Formula  Symmetry  System  Functional  Remark  Result  observed
hilgardite-1A (Ca2H2B5O10Cl)  -  neutral H vacancy (site 1 of 2), 40-atom supercell, referenced to the pure elements  PBEsol+D3(BJ)  doubtful: it includes the strain energy of another functional's geometry  defect formation energy 3.12 eV  -
Pd4BiSe  C2/m  Mn substituting for Pd (next to 1 Bi, 7 Pd and 3 Se), 1 in 16  DFT-r2SCAN  -  substitution energy -0.41 eV  -
Cr5Al8  R3m  -  MACE-MPA-0 (machine-learned potential)  -  energy of formation -0.06 eV per atom  formation enthalpy -197 kJ/mol (γ2)
Pb2CdSeTe2  Imm2  (010) slab, 6.2 Å thick  DFT-HSE06  -  calculated smallest direct gap 1.185 eV  -
Ca2Ag3AuSi2S8  P2  -  SCAN+rVV10  -  onset of strong absorption (10 per μm) 2.898 eV; reflectance at 589 nm 22.16 %; refractive index at 589 nm 2.777; extinction coefficient at 589 nm 0.062; refractive index at 193 nm 2.158; extinction coefficient at 193 nm 1.682  -
HgGeS  P3m1  (11-20) slab, 10.7 Å thick  MS1  -  electron affinity 4.17 eV  -
ordered Mg0.25Zn0.75S0.5Se0.5  Pm  -  SevenNet-0 (machine-learned potential)  -  volume 22.7 Å³ per atom  -
m-ZrO2  -  (110) slab, 3.6 Å thick  DFT-r2SCAN  -  electron affinity 2.42 eV  ZrO2 (phase not stated): electron affinity 2.4 eV
Ta2PtAl3  P6_3/mmc  -  EAM (force field)  doubtful: it relaxed to a cell whose proportions differ from the given one's by over 8%  elastic constant C44 21.65 GPa; Poisson's ratio (Hill average) 0.403; longitudinal speed of sound in a polycrystal 4.041 km/s; transverse speed of sound in a polycrystal 1.626 km/s; elastic Debye temperature 213.9 K  -
Ba3Ru2NiO9  P-3m1  Re on the Ru site, 1 in every 4 substituted  DFT-HSE06  not the ground state; doubtful  calculated widest gap near the Fermi level 0.815 eV; calculated gap between filled and empty levels 0.000 eV; net spin moment of the cell 11 μB; largest spin moment on one atom 1.958 μB  -
LaIrIn2  Cmcm  (001) surface, 4.1 Å film  DFT-PBEsol  -  density of states within about 0.2 eV of the Fermi level 1.388 states/eV per atom  -
CdSnPSb  P1  Bi substituting for Sn, 1 in 10  DFT-PBEsol  doubtful  substitution energy 0.95 eV  -
ordered Mo0.5W0.5PdPt  Pmm2  -  DFT-PBEsol  -  energy of formation -0.28 eV per atom  -
Hf3NbS8  P-3m1  neutral Nb interstitial, 36-atom cell, from the pure elements  PET-OMAD-S (machine-learned potential)  doubtful: it includes the strain energy of another functional's geometry  defect formation energy -1.52 eV  -
scheelite-type CaMoO4  I4_1/a  (101) slab, 4.7 Å thick  HISS  -  calculated smallest direct gap 6.880 eV  bulk CaMoO4 (tetragonal scheelite, I41/a): band gap 4.5 eV (single crystal, optical absorption)
LuF3  Pm-3m  O on the F site, 1 in every 24 substituted  DFT-r2SCAN  -  net spin moment of the cell 1 μB; largest spin moment on one atom 0.842 μB  -
La3MnAlS7  P6_3  -  DFT-HSE06  not the ground state  energy of formation -2.02 eV per atom  -
CaGa4O7  C2/c  Mo on the Ga site (site 2 of 2), 1 in every 16 substituted  DFT-r2SCAN  doubtful: two programs disagree under PBEsol  largest spin moment on one atom 0.643 μB  -
ordered Ta2W0.5Mo2.5  P4/mmm  -  EAM (force field)  -  lowest optical phonon at the zone centre (negative if imaginary) 54.58 cm⁻¹  -
Hf2N2O  P2_1/m  -  r2SCAN+rVV10  -  calculated widest gap near the Fermi level 1.533 eV; calculated gap between filled and empty levels 1.533 eV  -
Yb2CdS4  I4_1/amd  neutral Cd on the S site, 28-atom supercell, referenced to the pure elements  rev-vdW-DF2  doubtful: it includes the strain energy of another functional's geometry  defect formation energy 6.35 eV  -
ordered Mg0.25Cd0.75Se0.25Te0.75  R3m  neutral Se vacancy, 32-atom supercell, referenced to the pure elements  DFT-r2SCAN  -  defect formation energy 3.76 eV  -
ordered PtSSe0.75Te0.25  Pm  neutral S on the Pt site (site 2 of 4), 24 atoms/cell  rVV10  -  density of states within about 0.4 eV of the Fermi level 0.253 states/eV per atom  -
GaAl2N3  Cc  (010) surface, 9.4 Å film  r2SCAN+rVV10+SOC  -  ionization potential 5.96 eV  -